crystal	space group	system	lab value	functional	remark	result
MnCoP	Pnma	-	a = 5.947, b = 3.504, c = 6.726 Å (diffraction, on the paper's own axes)	PBEsol	-	cell length a 5.771 angstrom; lattice parameter b 3.412 angstrom; c 6.592 angstrom; crystallographic density Dx 7.411 g cm⁻³; mean NN distance 2.228 angstrom; smallest interatomic separation 2.157 angstrom
CoPtAl2	P21	-	-	MACE-MPA-0 (machine-learned potential)	without LO-TO splitting	highest phonon wavenumber at q = 0 (without LO–TO splitting) 352 cm-1
ordered Cd0.5Zn0.5ClBr	Cm	freestanding sheet, 2 monolayers	-	LDA	-	hole effective mass mh* harmonically averaged over directions 0.773 m_e
MoGeSi	I4mm	-	-	r2SCAN	-	density of states N(E) averaged over approximately EF ± 0.2 eV 0.086 states/eV per atom
ordered In0.5Ga0.5Se	R3m	freestanding sheet, 1-layer slab	-	PBE+D3(BJ)	doubtful	IP 5.84 eV
ordered Sn0.125Si0.375Ge0.5	P-43m	neutral vacant germanium site, 32-atom supercell	-	LDA	-	average nearest-neighbor outward relaxation at the defect site -0.432 angstrom; maximum displacement of a host atom from its unrelaxed position 1.480 angstrom
(110)-oriented zinc-blende aluminum phosphide surface	-	5.8 Å thick film	-	HSE06@PBE	-	electron affinity 4.94 eV
(11-20)-oriented Al2CTe surface	R3m	3.6 Å thick film	-	PBE	-	calculated minimum direct energy gap 1.608 eV